Calculated properties

Calculations on AuVHf2 (space group P4/mmm) with HSE12s yield an elastic constant C13 of 117.6 GPa, an elastic constant C33 of 170.9 GPa, an elastic constant C44 of 59.92 GPa, a ν_VRH of 0.367, a polycrystalline longitudinal elastic wave velocity v_l of 3.810 km/s and an isotropic aggregate V_S of 1.744 km/s.
With DFT (PBEsol), we obtain for MgAgNaSiTe4 (space group I-4) a ΔH_f of -0.39 eV/atom.
In the lab, Zn0.5Cd0.5Se (alloy, F-43m) at ambient pressure shows a band gap of 2.1 eV (experimental value quoted from Adachi's 2009 compilation). With GW (G0W0@HSE06), we obtain for ordered Zn0.5Cd0.5Se (space group Cm) (at a pressure of 1 GPa) a theoretical minimum direct band gap of 2.280 eV.
Calculations on Sn4AsI5 (space group C2/m) with rev-vdW-DF2 yield a theoretical minimum direct band gap of 0.369 eV.
With DFT (PBEsol), we obtain for HgInF3 (space group Pm-3m) a ΔH_f of -1.40 eV/atom.
With vdW-DF-cx, we obtain for LuGaTe3 (space group Cmc21) (remark: doubtful: it includes the strain energy of another functional's geometry) a ΔH_f of -0.75 eV/atom.
Calculations on Rh4Fe (space group I4/m) with hybrid DFT (HSE06) (remark: not the ground state) yield a net magnetization of 0.99 μB/atom.
Calculations on AuPd2Ca3 (space group P4/mmm) with DFT (PBEsol) yield a ΔH_f of -0.67 eV/atom.
Calculations on Ti2HfO (space group Cmmm) with MACE-MPA-0 (machine-learned potential) (remark: without LO-TO splitting) yield a highest optical phonon frequency at Γ of 393 1/cm.
Calculations on ordered AlAs0.2Sb0.8 (space group R3m) (+1.5% [0001]/[11-20] shear strain) with MACE-MPA-0 (machine-learned potential) (remark: without LO-TO splitting) yield a highest optical phonon frequency at Γ of 318 1/cm.
Calculations on Nb2VTiO8 (space group Immm) with DFT (r2SCAN) (remark: doubtful: the cell and its end members may not have kept one structure) yield an enthalpy of mixing ΔH_mix from the Cmm2 end members VNbO4 and TiNbO4 of -20.83 meV per atom.
Calculations on TaRu3Ga2 (space group P4/mmm) with hybrid DFT (HSE06) yield a theoretical energy gap of 0.00 eV.
With DFT (PBEsol), we obtain for Hf3CN2 (space group I4/mmm) a bulk modulus B of 279 GPa.
With DD-r2SCANH, we obtain for Mg2CaP2O8 (space group P-3) a theoretical energy gap of 9.27 eV.
Calculations on Sn2GaLa2Ge (space group P-6m2) with DFT (PBEsol) yield an elastic constant C33 of 81.32 GPa, an elastic constant C44 of 41.57 GPa, an intraband plasma frequency ω_p (isotropic average) of 3.816 eV, an in-plane Drude plasma frequency of 4.061 eV, a c-axis Drude plasma frequency of 3.273 eV and a directionally averaged resistivity–mean free path product of 18.43 10⁻¹⁶ Ω m².
With DFT (r2SCAN), we obtain for Ni2VTiSi4 (space group P4/mmm) a bulk modulus B of 177 GPa.
Calculations on ordered PbSe0.8Te0.2 (space group R3m) (in the unit cell of Hg5Se4Te) with r2SCAN+rVV10 (remark: doubtful: the gap is so narrow that the bands may be crossed or inverted) yield a theoretical energy gap of 0.10 eV.
With r2SCAN+D3(BJ), we obtain for TiAs2S6 (space group R3) a theoretical energy gap of 1.40 eV.
With SevenNet-l3i5 (machine-learned potential), we obtain for CuBa2O2F2 (space group I4/mmm) a shear modulus (VRH average) of 35.89 GPa, a Young's modulus (Voigt–Reuss–Hill average) of 93.01 GPa, an elastic constant C11 of 139.7 GPa, an elastic constant C12 of 59.43 GPa, an elastic constant C13 of 42.21 GPa and an elastic constant C33 of 120.4 GPa.
Calculations on Ni3PtO6 (space group R3) with DFT (r2SCAN) yield a net magnetization of 0.00 μB/atom.
Calculations on WAs2 (space group C2/m) (+3% uniaxial deformation along [010]) with hybrid DFT (HSE06) yield a volume per atom of 17.0 Å³ per atom.
Calculations on LuGeNO2 (space group Imma) with BLYP yield an effective mass of electrons of 1.01 m0.
Calculations on GeSi2 (space group P-3m1) (at 0.5 GPa) with PET-OMat-S (machine-learned potential) yield a volume per atom of 21.3 Å³ per atom.
With DFT (LDA), we obtain for AuBaSi (space group P-6m2) a volume per atom of 25.8 Å³ per atom.